Computed values

## FeIr2 in C2/m, spins parallel
DFT (r2SCAN) results
remark: doubtful
volume: 13.7 Å³ per atom

## Se₂I in No. 12
PBEsol+D3 results
volume: 30.1 Å³ per atom

## Mn₈VW₃ in No. 156, -1.2% biaxial strain in the (0001) plane
DFT-PBEsol results
volume: 11.7 Å³ per atom

## MnWCaP₂ in No. 119, +1% uniaxial strain along [100]
DFT (r2SCAN) results
remark: doubtful
volume: 17.9 Å³ per atom

## ZnPd₃Y₂Si₄ in No. 115
DFT (r2SCAN) results
volume: 17.1 Å³ per atom

## WNb₂Si₃C₆ in No. 156
PET-OMat-S (machine-learned potential) results
volume: 12.2 Å³ per atom

## WMo5N3 in P3m1, +2% biaxial strain in the (0001) plane
DFT (r2SCAN) results
volume: 12.2 Å³ per atom

## Al₆TiNi₃Pt₂ in No. 38
DFT (r2SCAN) results
volume: 13.4 Å³ per atom

## Ga7N2P3As2 in R3m
GFN1-xTB (tight binding) results
volume: 20.2 Å³ per atom

## InLaMg₂Si in No. 107
PET-MAD-S 1.6 (machine-learned potential) results
volume: 23.7 Å³ per atom

## InRuF₆ in No. 166
HISS results
remark: not the ground state
volume: 17.2 Å³ per atom

## Sn₂RhNiLa in No. 129, -4.5% biaxial strain in the (001) plane
DFT-PBEsol results
volume: 19.6 Å³ per atom

## Pt₂Ni₆La₄SiGe₇ in No. 121
r2SCAN+rVV10 results
volume: 17.3 Å³ per atom

## Cd₂AgCu₃Si₂Se₈ in No. 5
DFT (r2SCAN) results
volume: 23.2 Å³ per atom

## SnCoAg₂S₄ in No. 82
DFT-PBEsol results
volume: 21.4 Å³ per atom

## In₅Hf₄Zn in No. 123
DFT (r2SCAN) results
volume: 21.1 Å³ per atom

## FeMoTa₂ in No. 225
DFT (LDA) results
volume: 14.7 Å³ per atom

## B2 cobalt monosilicide, -1.6% uniaxial strain along [001]
DFT (r2SCAN) results
volume: 10.5 Å³ per atom

## HfTi₂CrN₄ in No. 160
MACE-MPA-0 (machine-learned potential) results
volume: 9.9 Å³ per atom

## Zr5Ge in P-62m
MACE-MPA-0 (machine-learned potential) results
volume: 21.5 Å³ per atom

## RuCsO₃ in No. 166
SevenNet-l3i5 (machine-learned potential) results
volume: 17.5 Å³ per atom

## Mo₃W₂Ta₃ in No. 44, -0.5% biaxial strain in the (010) plane
DFT-PBEsol results
volume: 16.1 Å³ per atom

## A15 niobium
MACE-MPA-0 (machine-learned potential) results
volume: 18.8 Å³ per atom
experiment: Nb (Im-3m): volume = 17.98 Å³/atom (diffraction)

## PtNi₃Ta₈ in No. 72
DFT-PBEsol results
volume: 15.7 Å³ per atom

## Co6Ag2FeNi in Amm2
EAM (force field) results
volume: 12.5 Å³ per atom

## ZnCaO₂ in No. 59, -1.2% biaxial strain in the (001) plane
DFT-PBEsol results
volume: 11.4 Å³ per atom

## La₄O₃ in No. 139, +1% biaxial strain in the (001) plane
SevenNet-0 (machine-learned potential) results
volume: 20.1 Å³ per atom

## Sc6CN2 in C2/m
vdW-DF3-opt1 results
volume: 16.0 Å³ per atom

## sulfur in No. 139
rVV10 results
volume: 22.8 Å³ per atom
experiment: S (Fddd): volume = 25.32 Å³/atom (diffraction)

## GdY3Ga4O12 in Pm
SevenNet-0 (machine-learned potential) results
volume: 11.5 Å³ per atom

## InCuSi₂O₆ in No. 146, -0.5% biaxial strain in the (0001) plane
PET-MAD-S 1.6+D3(BJ) (machine-learned potential) results
volume: 9.5 Å³ per atom

## Ti₃Mg₂O₈ in No. 12
DFT-PBEsol results
volume: 10.8 Å³ per atom